Q: What does GGA-PBEsol give for Sr2Zn2In2GaSn3 (C2)?
A: The density of states within about 0.2 eV of the Fermi level is 0.293 states/eV per atom, the shear modulus (Hill average) is 17.11 GPa, the Young's modulus (Hill average) is 45.86 GPa, the Poisson's ratio (Hill average) is 0.340, the longitudinal speed of sound in a polycrystal is 3.345 km/s and the transverse speed of sound in a polycrystal is 1.647 km/s.

Task: estimate the HSE result for ordered CdS0.6Se0.4 (I-4m2, tetragonal) (-2% uniaxial deformation along [001]).
Answer: calculated smallest direct gap 1.784 eV, energy relative to the unstrained cell 0.920 meV/atom and uniaxial stress, positive in tension -0.530 GPa

Task: estimate the HSE result for CaPdNiP2 (calcium palladium nickel phosphide) (I-4m2, tetragonal) (+1.2% uniaxial deformation along [001]).
Answer: calculated band gap 0.00 eV

Task: estimate the HISS+SOC result for BaPtP2 (P2/m).
Answer: volume 23.2 Å³ per atom

Q: What does PET-OMAD-S (machine-learned potential) give for ordered In0.8Al0.2P (I-4m2, tetragonal)?
A: The volume is 24.3 Å³ per atom.

Task: estimate the MACE-MPA-0 (machine-learned potential) result for TaCu2In (Fm-3m) (on the lattice of TaOs2In).
Answer: lowest optical phonon at the zone centre (negative if imaginary) 87.34 cm⁻¹

Task: estimate the r²SCAN result for SrCa4CdS6 (C2/m) (remark: without LO-TO splitting).
Answer: highest zone-center phonon frequency 274 cm⁻¹

Q: What does r²SCAN give for AgPdO2 (silver palladium oxide) (Pmmm, orthorhombic)?
A: The bulk modulus is 137 GPa.

Task: estimate the PET-OMAD-S (machine-learned potential) result for trigonal BaSi2 (P-3m1) (at 2 GPa).
Answer: volume 23.7 Å³ per atom
Experiment gives BaSi2 (P-3m1) at ambient pressure a volume of 25.20 Å³/atom (diffraction).

Task: estimate the r²SCAN+D3(BJ) result for Sb2Se2Te (R3m) (-3% uniaxial strain along [0001], other dimensions held) (remark: without LO-TO splitting).
Answer: highest zone-center phonon frequency 196 cm⁻¹

Task: estimate the PET-OMat-S (machine-learned potential) result for intermetallic VMnAl2 (F-43m, cubic) (-2% uniaxial deformation along [110]).
Answer: energy relative to the unstrained cell 2.244 meV/atom and uniaxial stress, positive in tension -2.707 GPa

Task: estimate the r²SCAN+rVV10 result for ordered Mo0.5W0.5O2Cl2 (Pm, monoclinic).
Answer: mean distance from Mo to its 2 nearest neighbours 1.729 Å

Q: What does SevenNet-l3i5 (machine-learned potential) give for Pd4AuCuSn2 (Amm2)?
A: The lowest optical phonon at the zone centre (negative if imaginary) is 31.12 cm⁻¹.

Task: estimate the SevenNet-0 (machine-learned potential) result for intermetallic Ta2Co3Ru3 (Fmmm, orthorhombic).
Answer: transverse speed of sound in a polycrystal 2.030 km/s and elastic Debye temperature 286.5 K

Task: estimate the GGA-PBEsol result for Zn2MgS2Se (P3m1, trigonal).
Answer: formation energy -0.95 eV per atom

Q: What does r²SCAN give for intermetallic HfSn2 (Cmcm, orthorhombic) (-1.5% (001) biaxial strain)?
A: The lattice constant a is 4.069 Å, the lattice constant b is 15.47 Å, the lattice constant c is 4.261 Å, the density is 10.30 g/cm³, the mean distance to the nearest neighbour is 2.968 Å and the shortest distance from Sn to its first shell of neighbours is 2.946 Å.

Task: estimate the HSE result for GaB4P4Sb (I-4, tetragonal).
Answer: calculated band gap 1.69 eV

Task: estimate the PET-OMat-S (machine-learned potential) result for Ca4Pd4ZnCd (C2/m).
Answer: lowest optical phonon at the zone centre (negative if imaginary) 58.59 cm⁻¹

Q: What does rVV10 give for Hf2ZrS2Te4 (C2/m)?
A: The calculated band gap is 0.00 eV.

Task: estimate the TPSS result for iron orthoniobate (Pnc2, orthorhombic) (remark: not the ground state).
Answer: largest spin moment on one atom 4.032 μB

Task: estimate the SevenNet-l3i5 (machine-learned potential) result for intermetallic MnIr2 (Cmmm, orthorhombic) (+3.6% uniaxial deformation along [010]).
Answer: volume 13.6 Å³ per atom

Task: estimate the HSE result for Ni2La2GeAs (P-6m2, hexagonal).
Answer: lowest optical phonon at the zone centre (negative if imaginary) 78.41 cm⁻¹

Task: estimate the vdW-DF-cx result for ScAuSe2 (scandium gold selenide) (R-3m, rhombohedral).
Answer: formation energy -0.96 eV per atom

Q: What does PET-OMAD-S (machine-learned potential) give for SnSi2C3 (Imm2, orthorhombic)?
A: The mean lattice thermal conductivity at 300 K is 127.3 W/(m K) and the mean lattice thermal conductivity at 300 K with a single isotope of each element is 150.4 W/(m K).